Compound, lab value, Theory, Theoretical direct band gap [eV]
beta-SnS, "SnS (orthorhombic layered, Pnma): smallest direct gap = 1.33 eV (single crystal, 300 K, spectroscopic ellipsometry)", hybrid DFT (HSE06), 1.11